Simulation summary

DFT-PBE gives PbCaF$_{4}$ (R-3m, no. 166) a calculated VBM–CBM gap of 4.7 eV.
HSE06@PBE gives NaLiBi$_{2}$F$_{12}$ (R-3m, no. 166) a calculated VBM–CBM gap of 4.7 eV.
HSE03 gives Bi$_{2}$Sb$_{2}$S$_{3}$Se$_{3}$ (R3m, no. 160) a calculated VBM–CBM gap of 0.6 eV.
HSEsol gives NaAlTe$_{2}$ (I4/mcm, no. 140) (uniaxial ε_[100] = +4.5%, ε$_{⊥}$ = 0) (remark: doubtful: the step to a band edge, which was taken from another method's bands, may not hold here) a calculated VBM–CBM gap of 2.0 eV.
GW (G₀W₀@PBE) gives MgZnO$_{2}$ (Pmn2$_{1}$, no. 31) (+1.6% (001) biaxial strain) a calculated VBM–CBM gap of 3.4 eV. In experiments on Mg0.5Zn0.5O (alloy), the band gap is 4.5 eV (film, metastable solid solution).
revPBE predicts that PdAuSn8 (C222) (+3% uniaxial strain along [010]) has a calculated VBM–CBM gap of 0.0 eV.
HSE06@PBE predicts that GaAlPAs (R3m, no. 160) (+0.5% (11-20) biaxial strain) has a calculated VBM–CBM gap of 1.9 eV.
DFT-PBEsol predicts that Mg$_{14}$VGa (Amm2, no. 38) has a calculated VBM–CBM gap of 0.0 eV.
PW91 predicts that GaScN$_{2}$ (P-4m2, no. 115) has a calculated VBM–CBM gap of 2.0 eV.
DFT (LDA) predicts that alpha-iron phosphate (remark: not the ground state) has a calculated VBM–CBM gap of 0.9 eV.
HSE06@PBE gives Ga6AsN5 (P31m) (+2.4% biaxial strain in the (0001) plane) a calculated VBM–CBM gap of 1.9 eV.
RPBE gives spinel cadmium aluminate a calculated VBM–CBM gap of 2.7 eV.
DFT-PBEsol predicts that Pb$_{2}$CuWO$_{6}$ (I4/m, no. 87) (uniaxial ε_[001] = +3%, ε$_{⊥}$ = 0) has a calculated VBM–CBM gap of 0.0 eV.
DFT-PBEsol gives Cs$_{3}$Sb (cesium antimonide) (Fm-3m, no. 225) (2 GPa) a calculated VBM–CBM gap of 0.8 eV. As measured, Cs3Sb (DO3, Fm-3m) at ambient pressure has a band gap of 1.6 eV.
DFT (LDA) gives Ni4SiPd3 (Pm) (spins ferromagnetic) a calculated VBM–CBM gap of 0.0 eV.
HSE06@PBE predicts that BaCdF2Cl2 (R-3m) has a calculated VBM–CBM gap of 4.6 eV.
DFT-PBE gives InGa$_{3}$O$_{6}$ (R-3, no. 148) (R-3-ordered, unlike-pair fraction 12%) a calculated VBM–CBM gap of 2.2 eV. Experimentally, (In0.25Ga0.75)2O3 (alloy) has a band gap of 4.55 eV (film).
DFT (LDA) gives Ti2HgN2 (P4mm) a calculated VBM–CBM gap of 0.0 eV.
DFT-PBE predicts that Nb$_{2}$CN (R-3m, no. 166) (+1.5% (10-10) biaxial strain) has a calculated VBM–CBM gap of 0.0 eV.
DFT-PBE gives tetragonal zirconia (+2.4% (001) biaxial strain) a calculated VBM–CBM gap of 3.6 eV. Experiment gives unstrained ZrO2 (tetragonal, P42/nmc) a band gap of 5.78 eV (direct).
HSE06@PBE gives GaTaO$_{4}$ (gallium tantalate) (P2/c, no. 13) (in the InTaO$_{4}$ lattice) a calculated VBM–CBM gap of 4.6 eV. Experimentally, unstrained GaTaO4 (P2/c) has a band gap of 4.61 eV (powder, diffuse reflectance).
DFT-PBEsol gives SiO2 (P6222) a calculated VBM–CBM gap of 5.6 eV. Measurements on SiO2 (quartz, P3121) find a band gap of 9.0 eV (approximate).
GW (G₀W₀@PBE) gives HfPtS$_{2}$Se$_{2}$ (P-3m1, no. 164) a calculated VBM–CBM gap of 0.5 eV.
vdW-DF-C09 predicts that CoAlCu$_{2}$ (P4mm, no. 99) has a calculated VBM–CBM gap of 0.0 eV.
mBJ predicts that delafossite copper indium oxide (+2% (0001) biaxial strain) has a calculated VBM–CBM gap of 0.5 eV.
GW (G₀W₀@PBE) gives GeSi$_{2}$ (P3m1, no. 156) a calculated VBM–CBM gap of 1.0 eV.
PBE0@PBE gives Li$_{2}$TaNbO$_{6}$ (R3, no. 146) a calculated VBM–CBM gap of 6.1 eV.
optB86b-vdW predicts that Sr$_{3}$ZrTi$_{2}$O$_{9}$ (P-3m1, no. 164) has a calculated VBM–CBM gap of 2.3 eV.
PBE0 gives TiO2 (Fd-3m) a calculated VBM–CBM gap of 5.7 eV. In experiments on TiO2 (phase not stated), the band gap is 3.2 eV.
GFN1-xTB (tight binding) gives a two-dimensional structure of WMoSe$_{4}$ (biaxially strained in plane by +2%) a calculated VBM–CBM gap of 1.4 eV.
HSE06@PBE predicts that SnSiGe2O8 (C2/m) (C2/m order with 67% unlike pairs) has a calculated VBM–CBM gap of 3.8 eV.
r²SCANh predicts that PbGe$_{2}$S$_{3}$ (Immm, no. 71) has a calculated VBM–CBM gap of 0.5 eV.